Compound  Space group  System  Method  Remark  Result  observed
tetragonal Au7CdAl2  I4/mmm  (110) surface plane  r²SCAN  -  γ_surf 0.88 J m⁻²  -
monoclinic TiNb5C4  C2/m  -  r²SCAN  -  V/N 12.9 A^3/atom  -
monoclinic Cs3FeO3  P2_1/c  -  r²SCAN  -  V/N 23.8 A^3/atom  -
Bi2HgO5  Pbca  -  r²SCAN  -  V/N 15.3 A^3/atom  -
monoclinic In2Te2Se  Cc  -  r²SCAN+rVV10  -  B0 24 GPa  -
cubic Sc3GaC  Pm-3m  -  r²SCAN  -  formation energy per atom -0.79 eV per atom  -
cubic CaCu3Sn4O12  Im-3  -  r²SCAN+U+rVV10  -  bipolar splitting 0.00 eV  -
orthorhombic indium oxide  Pbcn  -  r²SCAN+rVV10  -  modulus of rigidity 76 GPa; Young's modulus E 201 GPa  In2O3 (phase not stated): Young's modulus 160.03 GPa (film, 298 K, crystallised by plasma bombardment at -800 V bias, on glass, 30 nm indentation depth, nanoindentation)
beta-K2SO4-type Cs2SeO4  Pnma  -  r²SCAN  -  V/N 21.8 A^3/atom  volume 21.71 Å³/atom (diffraction)
ScAlTe3  Ama2  (010) surface  r²SCAN+rVV10  -  VBM depth below vacuum 5.43 eV  -
tetragonal BaBe2N2  I4/mcm  (001) surface plane  r²SCAN  -  VBM depth below vacuum 1.23 eV  -
tetragonal NdFe2Ge2  I4/mmm  -  r²SCAN  -  modulus of rigidity 55 GPa; Young's modulus E 140 GPa  -
rhombohedral Zr2Ti2N3  R-3m  double counting: following, bands: r2scan, kelvin: 600  r²SCAN+DMFT at 600 K  -  relative DMFT spectral weight of the magnetic ions at the poorer gap edge (taken as 0 for no gap or a gap set by a wide band) 0.00 %  -
trigonal Mn2Ga3  P-3m1  (11-20) surface plane  r²SCAN  -  E_vac − EF 4.48 eV  -
cubic Mn17Fe12  I-43m  -  r²SCAN  not an altermagnet  current spin polarization along the optimal direction 0.00 %; maximum altermagnetic splitting ΔE_max 0.00 eV; mean altermagnetic spin-splitting energy ⟨ΔE⟩ 0.000 eV  -
cubic NdCu3Fe4O12  Im-3  -  r²SCAN+U  -  B0 208 GPa  -
orthorhombic ZrAsTe  Immm  -  r²SCAN+rVV10  -  B0 71 GPa  -
Ruddlesden-Popper Sr2ZrO4  I4/mmm  -  AFQMC on cohesion (with the RPA's size correction)  -  auxiliary-field QMC cohesive energy E_coh 6.302 eV per atom; proportion of the cohesion energy arising from correlation effects 32 %  -
trigonal NaSrYH6  P3  -  r²SCAN  -  net magnetic moment μ 0.00 μB/atom  -
tetragonal CoNi4  I4/mmm  -  r²SCAN  -  V/N 10.5 A^3/atom  -
rhombohedral AgCdF3  R3c  -  HSE  -  theoretical minimum direct band gap 3.13 eV  -
triclinic V7O13  P1  -  r²SCAN+U  -  site magnetic moment (max.) 1.38 μ_B; magnetization 0.52 T  -
tetragonal ordered In0.75Al0.25P  I-42m  -  G0W0@HSE06  -  smallest direct quasiparticle gap from G0W0 on top of HSE06 2.29 eV; G0W0 offset of the lowest direct gap above the band gap (HSE06 starting point) 0.00 eV  In0.75Al0.25P (alloy, P63mc): band gap 2.05 eV (nanostructure, 300 K, cathodoluminescence)
hexagonal LaCo3SiB  P6/mmm  -  r²SCAN  -  formation energy per atom -0.40 eV per atom  -
trigonal lithium hexafluorostannate  P-31m  -  r²SCAN  -  B0 67 GPa  -
tetragonal AgIn3Sb2Te2  P-4m2  -  r²SCAN+rVV10  -  formation energy per atom -0.26 eV per atom  -
tetragonal LiSiBO4  I-4  -  r²SCAN  -  B0 102 GPa  -
hexagonal Co3Ga  P6_3/mmc  -  r²SCAN  -  theoretical density 8.99 g/cm^3; energy above the convex hull of competing phases 82 meV/atom; cohesive energy Ec 4.27 eV per atom; DOS at the Fermi level 1.18 per eV per atom  -
benitoite-type barium zirconium silicate  -  -  diffusion Monte Carlo on cohesion (with LDA's fixed nodes)  -  cohesive energy E_coh from diffusion quantum Monte Carlo 6.70 eV per atom  -
AlCrF5  Immm  u: 8.4, double counting: following, bands: r2scan, kelvin: 600  r²SCAN+DMFT at 600 K with U = 8.4 eV  -  relative DMFT spectral weight of the magnetic ions at the poorer gap edge (taken as 0 for no gap or a gap set by a wide band) 83 %  -
hexagonal LaNiPt3B  P6/mmm  -  r²SCAN  -  V/N 15.8 A^3/atom  -
orthorhombic strontium zirconate  Pnma  -  HSE  -  theoretical minimum direct band gap 5.34 eV; theoretical band gap in the presence of spin-orbit coupling 5.31 eV  -